1. niobium oxytrifluoride (space group Cc): DD-r2SCANH with spin-orbit coupling DD-r²SCANH Eg(min. direct) − Eg(fundamental) 0.13 eV
2. NiP (space group Fm-3m): r²SCAN mean atomic volume 15.9 Å³ per atom [measured: NiP (Pbca): volume 12.72 Å³/atom (diffraction)]
3. CuSrAsH (space group P4/nmm): r2SCAN+rVV10 mean atomic volume 17.3 Å³ per atom
4. TmCuO3 (space group Pnma): r2SCAN+U+rVV10 (remark: 4f moments left out) maximum on-site magnetic moment 0.86 μB, μ0M 0.00 T
5. Nb8V2Re4O7 (space group P4/mmm): r2SCAN, with independent particles film extinction coefficient at 365 nm 2.57, film RI at 365 nm 2.96
6. Al2Ga2Li5 (space group P-3m1): GGA-PBEsol net spin moment 0.00 Bohr magnetons per atom
7. MgCs2Te2 (space group Cmc21): r2SCAN, of the electrons alone, at long wavelengths optical anisotropy Δn 0.104, refractive index 2.075
8. BeHgSe2 (space group I-42d), temperature: 300: HSE06 κL along the highest-κL direction (BTE, HSE06, 300 K) 2.17 W/mK, κL,avg (300 K, isotopically pure, BTE, HSE06) 2.11 W/mK, fractional four-phonon scattering rate Γ4/Γ_tot of heat-carrying phonons at room temperature from the HSE06 Boltzmann transport equation (BTE) 22.3 %, thermal-conductivity-weighted median phonon mean free path at room temperature from HSE06 BTE calculations 106.8 nm, 300 K lattice thermal conductivity (LTC) along a from the Peierls–Boltzmann equation using HSE06 2.17 W/mK, κ_lat along the b axis at room temperature from the phonon Boltzmann equation in HSE06 2.17 W/mK
9. TiHf5Ba2Ra4O18 (space group P-3m1): r²SCAN electronic dielectric constant 4.61, lowest optic-mode frequency ω_opt,min 61 cm⁻¹, maximum zone-center phonon frequency with LO-TO splitting 786 cm⁻¹
10. K2Cu2SeS (space group P-6m2): HSE06 computed minimum vertical gap between the valence and conduction bands 1.37 eV, computed band-gap energy (incl. SOC) 1.33 eV
11. Sr4GeSiB4O14 (space group P1): G₀W₀@r2SCAN (with r2SCAN's spin-orbit coupling added) minimum vertical band gap from one-shot GW with spin-orbit coupling 7.46 eV, computed ΔEg (direct minus fundamental, SOC-corrected G0W0) 0.08 eV
12. Ga3Zr3Hf2 (space group P63/mcm): r²SCAN α²F-weighted log-average phonon energy from r2SCAN 10.9 meV, intrinsic London penetration depth calculated with r²SCAN 114 nm, intrinsic coherence length ξ0 from r²SCAN 37 nm, spread of SC gap Δ(k) over the FS, r2SCAN 32 %, λ⟨ω²⟩ (r2SCAN) 137 meV²